| crystal | space group | system | observed | method | remark | result |
|---|---|---|---|---|---|---|
| WO3 | Pbcn | V substituting for W, 1 in 8 | - | HSE06 | doubtful | M_tot per cell 0.000 μB; largest single-site spin moment (m_max) 0.004 μB |
| AlAg5 | P-62m | (10-10)-oriented surface, thickness t = 8.6 Å | - | r2SCAN | - | average nearest-neighbor distance 2.756 Å; film thickness t from the outermost nuclear positions 7.101 Å; shortest nearest-neighbor distance 2.694 Å |
| SrAgBi | P63mc | (11-20) surface, 4.9 Å film | - | HISS | doubtful: it includes the strain energy of another functional's geometry | surface formation energy 0.68 J m-2 |
| ZnCuPt2 | R-3m | neutral Pt vacancy (V_Pt), calculated in a cell of 36 atoms | - | r2SCAN | - | average outward movement of the atoms coordinating the defect site -0.061 Å; maximum host-atom displacement 0.097 Å |
| MoTa3As4P4 | Cm | neutral Ta vacancy (V_Ta) (next to 5 As, 3 P and 3 Ta), 36-atom supercell, referenced to the pure elements | - | r2SCAN | - | E_form 4.77 eV |
| Cr8Co | I4/mmm | - | - | PBEsol | - | V/N 11.1 Å^3/atom |
| Sc2SbS | Pnma | (100)-oriented surface, thickness t = 9.9 Å | - | WC | doubtful: it includes the strain energy of another functional's geometry | surface formation energy 1.43 J m-2 |
| ScCa2SbO6 | P2_1/c | (010)-oriented surface, thickness t = 5.6 Å | - | LDA | doubtful: it includes the strain energy of another functional's geometry | surface formation energy 1.57 J m-2 |
| cobalt(II) oxide | P6_3mc | (10-10)-oriented surface, thickness t = 7.0 Å | - | r2SCAN | not the ground state; doubtful: it includes the strain energy of another functional's geometry | surface formation energy -0.25 J m-2 |
| AgLaMg2 | F-43m | - | - | r2SCAN | - | lattice parameter a 7.323 Å |
| CaZrO3 | R3c | - | - | HSE06 | - | calculated band gap 6.06 eV |
| Al4NiRh3 | P4/mmm | Ir-for-Rh substitution (Ir_Rh) (14-fold site), 1 of 12 replaced | - | r2SCAN+rVV10 | - | electronic DOS in a window of about ±0.4 eV centered on the Fermi energy 0.337 states/eV per atom |
| Al5NAs4 | Cm | (010) surface, 3.8 Å film | - | LDA | - | calculated band gap 2.07 eV |
| Sn3As2Se6 | P-3 | Ag-for-Sn substitution (Ag_Sn) (6-fold site), 1 of 9 replaced | - | rev-vdW-DF2 | - | calculated largest gap near EF 0.665 eV; calculated occupied-unoccupied gap 0.000 eV |
| GaCr3Zn2Se8 | R-3m | neutral Ga self-interstitial (Ga_i), 28-atom supercell, referenced to the pure elements | - | r2SCAN+rVV10 | not the ground state | E_form 2.07 eV |
| Mn3Ge | Fm-3m | - | Mn3Ge (D0_22, I4/mmm): saturation moment per atom = 0.23 μB (298 K, composition Mn3.4Ge) | r2SCAN+rVV10 | doubtful: the cells may be in different spin or electronic states, so their differences needn't come from the stated change | net spin moment 2.55 μB per atom |
| Cd5ZnTe6 | I222 | Sb substituting for Te (next to 3 Cd and 1 Zn), 1 in 12 | - | vdW-DF | - | substitution energy E_sub 1.32 eV |
| NdP5 | P2_1/m | (001)-oriented surface, thickness t = 10.4 Å | - | PBEsol+SOC | doubtful: the result may owe much to the strain of another method's geometry | work function φ 4.43 eV |
| TaSe4 | P4/mcc | (110)-oriented surface, thickness t = 12.5 Å | - | r2SCAN | - | electronic DOS in a window of about ±0.2 eV centered on the Fermi energy 0.216 states/eV per atom |
| BeGePAs | I2_12_12_1 | C-for-P substitution (C_P), 1 of 16 replaced | - | r2SCAN+D3(BJ)-ATM | - | calculated largest gap near EF 0.939 eV; calculated occupied-unoccupied gap 0.000 eV |
| SnGe2SiO8 | P2/m | neutral Ge vacancy (V_Ge), calculated in a cell of 48 atoms | - | HSE06 | - | calculated largest gap near EF 1.769 eV; calculated occupied-unoccupied gap 0.269 eV; M_tot per cell 4 μB; largest single-site spin moment (m_max) 0.786 μB |
| monoclinic indium vanadate | C2/m | Hf-for-vanadium substitution (Hf_V) (site 1 of 2), 1 of 4 replaced | - | MS1 | - | M_tot per cell 0.998 μB; largest single-site spin moment (m_max) 0.435 μB |
| VTi2Hf2Se10 | C2/m | - | - | PBEsol | - | electronic DOS in a window of about ±0.4 eV centered on the Fermi energy 0.377 states/eV per atom; spin polarisation near the Fermi level 45.02 %; largest single-site spin moment (m_max) 1.479 μB |
| Nb3CN2 | P-62m | (10-10) surface, 8.9 Å film | - | r2SCAN | - | electronic DOS in a window of about ±0.2 eV centered on the Fermi energy 0.489 states/eV per atom |
| ditantalum nitride | P-31m | Br-for-N substitution (Br_N) (site 1 of 2), 1 of 9 replaced | - | TASK | - | electronic DOS in a window of about ±0.4 eV centered on the Fermi energy 0.459 states/eV per atom |
| UAsS | P4/nmm | - | ordered moment = 1.24 μB (for U, 4 K, neutron powder diffraction) | r2SCAN | - | electronic DOS in a window of about ±0.4 eV centered on the Fermi energy 0.759 states/eV per atom; spin polarisation near the Fermi level 77.88 %; largest single-site spin moment (m_max) 2.545 μB |
| Na3Li3Zn2NiO6 | P31m | - | - | LDA | - | calculated band gap 0.00 eV |
| BiAu | - | slab model of the (110) surface, about 10 Å thick, with copper in place of the outermost gold | - | HISS+SOC | doubtful | electronic DOS in a window of about ±0.2 eV centered on the Fermi energy 0.468 states/eV per atom |
| Al2Ga3Y | P-3m1 | (10-10)-oriented surface, thickness t = 11.7 Å | - | MS0 | - | electronic DOS in a window of about ±0.2 eV centered on the Fermi energy 0.388 states/eV per atom |
| Zn5Hg2S6Se | Cm | N-for-S substitution (N_S) (site 1 of 6), 8.33% N doping | - | r2SCAN | - | calculated largest gap near EF 1.240 eV; calculated occupied-unoccupied gap 0.000 eV |
| Al2GaPSb2 | Cm | (010)-oriented surface, thickness t = 6.3 Å | - | HSE06 | - | electron affinity (EA) 4.77 eV |
| CrPd3Cu3 | - | (0001) film, about 11 Å thick (on the ordered crystal's own axes) | - | PBEsol | not the ground state | electronic DOS in a window of about ±0.2 eV centered on the Fermi energy 0.835 states/eV per atom; spin polarisation near the Fermi level 55.21 %; largest single-site spin moment (m_max) 3.290 μB |